DFT results

VCoGa₂ [P4/mmm] / HISS / density of states N(E) averaged over approximately EF ± 0.2 eV 0.276 states/eV per atom / mean magnitude of the group velocity on the Fermi surface 5.990 10⁵ m/s
ordered Sn₀.₂₅Si₀.₂₅Ge₀.₅ [R3m], +1.5% biaxial strain in the (0001) plane / DFT (r2SCAN) / density of states N(E) averaged over approximately EF ± 0.2 eV 0.029 states/eV per atom / E_strain 4.842 meV atom⁻¹ / mean in-plane normal stress in the tension-positive convention 2.162 GPa
Cd₆Se₃Te₂S [P31m] / HISS / hole effective mass (harmonic mean over directions) 0.349 m_0 / polycrystalline shear modulus in the Voigt-Reuss-Hill approximation 17.11 GPa / E_VRH 46.21 GPa / max. Γ phonon freq. (computed cell) 274.4 cm^-1 / excess enthalpy over a mechanical mixture of P3m1 Cd₂SeTe and P3m1 Cd₂SeS -3.333 meV atom⁻¹ / VRH Poisson's ratio 0.350
Ta₅Pt [C2/m], -0.75% biaxial strain in the (100) plane / DFT (PBEsol) / mean atomic volume 17.0 Å³ per atom
Ta3W2 [R-3m] / PET-OMat-S (machine-learned potential) / lowest q = 0 optical phonon frequency ν_opt (minus sign if imaginary) 135.6 cm^-1
HfCuSi₂ [P4/nmm], -2.4% biaxial strain in the (001) plane / DFT (r2SCAN) (remark: without LO-TO splitting) / highest Γ-point phonon frequency 374 cm^-1
MgAl₂Te₄ [I4̄] / N12 / hole effective mass (harmonic mean over directions) 0.401 m_0 / polycrystalline shear modulus in the Voigt-Reuss-Hill approximation 15.76 GPa / E_VRH 39.77 GPa / stiffness matrix element C11 40.97 GPa / stiffness matrix element C12 16.73 GPa
MgHfCoGa [F4̄3m] / PBEsol+SOC / density of states N(E) averaged over approximately EF ± 0.2 eV 0.620 states/eV per atom
Ca2Zn2S3Se [Pm] / DFT (r2SCAN) / static k value 10.0
L12 MnNi3 [Pm-3m], -0.8% biaxial strain in the (001) plane / DFT (PBEsol) / net magnetic moment μ 1.13 Bohr magnetons per atom [experimental value: unstrained Ni0.75Mn0.25 (Pm-3m): saturation moment per atom = 1.02 μB (atomically ordered)]
Hf₃CuAl₃Si₂ [P6̄2m] / MACE-MPA-0 (machine-learned potential) / lowest q = 0 optical phonon frequency ν_opt (minus sign if imaginary) 87.53 cm^-1
MoAl5 [P-62m] / MS1 / mean atomic volume 15.5 Å³ per atom [experimental value: MoAl5 (R-3c): volume = 15.47 Å³/atom (diffraction)]
NiSiO3 [R-3], -1.5% uniaxial strain along [0001] / rigid-ion Morse (force field) / mean atomic volume 9.0 Å³ per atom
argutite (GeO₂), +4.5% shear strain between [001] and [110] / HSE12s / lowest q = 0 optical phonon frequency ν_opt (minus sign if imaginary) 180.0 cm^-1
VRh [Cmmm] / DFT (r2SCAN) / density of states N(E) averaged over approximately EF ± 0.2 eV 0.584 states/eV per atom / mean magnitude of the group velocity on the Fermi surface 3.161 10⁵ m/s / direction-averaged ωp 3.789 eV / orientationally averaged ρλ figure of merit 14.84 10⁻¹⁶ Ω m²
Zr₂CoIr₃In₂ [C222], +1% biaxial strain in the (010) plane / mBEEF / computed VBM–CBM gap 0.00 eV
Au₂NiIn [I4/mmm] / PET-OMat-S (machine-learned potential) / E_form -0.06 eV/atom
In₄GaBAs₆ [C222] / hybrid DFT (HSE06) / average electron effective mass 0.04 m_0
ordered PtIn₀.₂₅Ga₀.₇₅Ge [P4̄3m] / DFT (PBEsol) / mean atomic volume 18.2 Å³ per atom
Mg2SeTe [I-42d], +0.75% biaxial strain in the (100) plane / PET-OMat-S (machine-learned potential) / mean atomic volume 30.7 Å³ per atom
Ag₃TaSSe₃ [R3m] / MACE-MPA-0+D3(BJ) (machine-learned potential) / mean atomic volume 28.7 Å³ per atom
BaB₂GeO₆ [R3̄] / PET-OMat-S (machine-learned potential) / lowest q = 0 optical phonon frequency ν_opt (minus sign if imaginary) 89.78 cm^-1 / mean phonon thermal conductivity κph at a temperature of 300 K 4.798 W m⁻¹ K⁻¹ / κL (⊥ c, 300 K) 5.513 W m⁻¹ K⁻¹ / κph ∥ c at 300 K 3.368 W m⁻¹ K⁻¹ / isotopically pure lattice thermal conductivity κ_pure at 300 K, averaged over x, y and z 4.852 W m⁻¹ K⁻¹
hcp Pd [P63/mmc] / DFT (PBEsol) / stiffness matrix element C13 146.5 GPa / stiffness matrix element C33 301.0 GPa / stiffness matrix element C44 32.26 GPa / VRH Poisson's ratio 0.398 / isotropic aggregate VP 4.648 km/s / vt (polycrystal) 1.913 km/s [experimental value: Pd (cubic, Fm-3m): transverse speed of sound = 2.005 km/s (0 K); Pd (fcc, Fm-3m): Poisson's ratio = 0.39 (298 K, annealed), longitudinal speed of sound = 4540 m/s, or 4.54 km/s (293 K)]
Pt₂AgCu₃ [P4/mmm] / EAM (force field) (remark: doubtful: it relaxed to a cell whose proportions differ from the given one's by over 8%) / polycrystalline shear modulus in the Voigt-Reuss-Hill approximation 49.36 GPa / E_VRH 133.3 GPa / stiffness matrix element C11 227.3 GPa / stiffness matrix element C12 90.24 GPa / stiffness matrix element C13 131.2 GPa / stiffness matrix element C33 178.2 GPa
HfPtSi [P63mc] / DFT (PBEsol) / mean atomic volume 16.5 Å³ per atom [experimental value: HfPtSi (Pnma): volume = 15.91 Å³/atom (diffraction)]
CsRbSiH₆ [F4̄3m] / HSE06+BSE / binding energy of the lowest Q = 0 exciton 0.764 eV / n_BSE(589 nm) 1.874
TiTa₃ [P4/mmm] / DFT (LDA) / mean atomic volume 16.7 Å³ per atom
TiSiTa₂C₄ [P2/m], on the lattice of TiAlTa2C4 / hybrid DFT (HSE06) / computed VBM–CBM gap 0.00 eV
ordered Cd₀.₅Mg₀.₅S₀.₂₅Te₀.₅Se₀.₂₅ [Amm2] / rSCAN / mean atomic volume 29.8 Å³ per atom
BaSrCa₂As₂O [I4mm] / hybrid DFT (HSE06) / computed VBM–CBM gap 1.42 eV
MgAg₂SnS₄ [I4̄2m] / TPSS / hole effective mass (harmonic mean over directions) 0.409 m_0
2H-WSe₂, at 0.5 GPa / r2SCAN+D3(BJ) / mean atomic volume 20.3 Å³ per atom [experimental value: WSe2 (P63/mmc) at ambient pressure: volume = 20.15 Å³/atom (diffraction)]